When neutral V_Cl in Cs2TlTiCl6 (R-3, no. 148) (30-atom supercell, referenced to the pure elements) is calculated with DFT-PBEsol, the E_f is 2.97 eV.

We ran DFT (LDA) on a (10-10)-oriented surface of Ni2Zn2Ge (P-3m1, no. 164) (t_film = 3.4 Å) and found that its E_vac − E_F is 4.62 eV.

We ran HISS on a (100)-oriented surface of ScHfSn (P4/nmm, no. 129) (t_film = 10.5 Å) (remark: doubtful: it includes the strain energy of another functional's geometry) and found that its specific surface energy is 1.76 J/m2.

When neutral V_Ta in Ti6TaSiC4 (P-6m2, no. 187) (periodic cell with 48 atoms) is calculated with r2SCAN+SOC, the average DOS within approximately ±0.4 eV of the Fermi level is 0.383 states/eV per atom.

When Cd_Al (4-fold site) in CaAl2SiO6 (Cc, no. 9) (sublattice concentration 1/8) is calculated with MS0 (remark: doubtful: it includes the strain energy of another functional's geometry), the substitution energy is 8.51 eV.

When MgSc2Pd4Sn (R-3m) is calculated with DFT-PBEsol, the elastic constant C33 is 210.1 GPa, the elastic constant C44 is 35.95 GPa, the polycrystalline Poisson's ratio ν (Hill average) is 0.350, the v_L (polycrystal) is 4.769 km s⁻¹, the polycrystalline shear wave velocity is 2.288 km s⁻¹ and the Debye temperature from elastic wave velocities is 299.1 K.

When an ultrathin sheet of HfZrS2Se2 (P21/m, no. 11) (1-layer) is calculated with rVV10, the VBM depth below vacuum is 6.01 eV.

When Nb3Mo9S6As2Se16 (P321, no. 150) (middle pair) is calculated with MACE-MPA-0 (machine-learned potential) (remark: doubtful: it includes the strain energy of another functional's geometry), the defect–defect interaction energy (negative if attractive) is -0.267 eV.

When an ultrathin sheet of WMo2S6 (Cm, no. 8) (2L) is calculated with DFT (LDA), the average electron effective mass is 0.40 m_e.

We ran DFT-HSE06 on Tl2TeCl4Br2 (I4/m, no. 87) and found that its cell volume per atom is 32.5 Å^3/atom.

We ran PET-OMAD-S (machine-learned potential) on Hg3Zn2SeTe4 (Imm2, no. 44) and found that its compression modulus is 46 GPa.

When CsCdBr3 (P63/mmc) is calculated with DFT-HSE06, the calculated widest gap in the density of states around E_F is 4.158 eV and the calculated occupied-unoccupied gap is 4.158 eV. As measured, CsCdBr3 (P63/mmc) has an optical gap of 4.1 eV (experimental value quoted from earlier work).

We ran SevenNet-0 (machine-learned potential) on Fe3Pt2Ni5 (P4/mmm, no. 123) and found that its compression modulus is 230 GPa.

When a (101)-oriented surface of K2MnCl4Br2 (I4/mmm, no. 139) (t_film = 11.3 Å) is calculated with HISS, the VBM depth below vacuum is 7.71 eV.

When MnAg2Au6Cu2 (C2/m, no. 12) is calculated with DFT-PBEsol, the cell volume per atom is 15.7 Å^3/atom.

When Na2CuAs (Cmcm, no. 63) is calculated with SOGGA, the cell volume per atom is 20.4 Å^3/atom.

We ran r2SCAN+SOC on a (001)-oriented surface of Au2GeSb (Pmmn, no. 59) (t_film = 14.8 Å) and found that its E_vac − E_F is 4.68 eV.

We ran DFT-r2SCAN on neutral V_Ta (8-fold site) in Ta2Ru3IrAl2 (P4mm, no. 99) (periodic cell with 32 atoms) and found that its average nearest-neighbor outward relaxation at the defect site is 0.009 Å and its maximum host-atom displacement is 0.126 Å.

When Mg4Zn3 (P6/mmm, no. 191) is calculated with r2SCAN+D3(BJ)-ATM, the average DOS within approximately ±0.4 eV of the Fermi level is 0.287 states/eV per atom.

When a thin film exposing the (0001) face of Ag3Cu (thickness ≈ 9 Å, Mg substituted for the outermost Ag) is calculated with DFT-HSE06 (remark: doubtful: the k-mesh, or the interpolation on it, may be too coarse), the average DOS within approximately ±0.2 eV of the Fermi level is 0.196 states/eV per atom.

When ZnCd3Se8 (R-3, no. 148) is calculated with DFT-PBEsol, the v_L (polycrystal) is 3.809 km s⁻¹, the polycrystalline shear wave velocity is 1.872 km s⁻¹ and the Debye temperature from elastic wave velocities is 220.0 K.

When the (001) surface of Sr2Sc2O5 (C2/m) (11.1 Å film) is calculated with DFT-PBEsol (remark: doubtful: the cells may differ in a second way, such as a distortion that only some of them made, so their differences needn't come from the stated change), the specific surface energy is 1.01 J/m2.

We ran MS1 on neutral V_Y (site 1 of 2) in Y2H2ClI3 (P3m1, no. 156) (periodic cell with 32 atoms) and found that its maximum local spin moment is 0.247 μB.

When a sheet of W3Mo2S6Se4 (Cm) (1 layer) is calculated with r2SCAN+D3(BJ), the VBM depth below vacuum is 5.74 eV.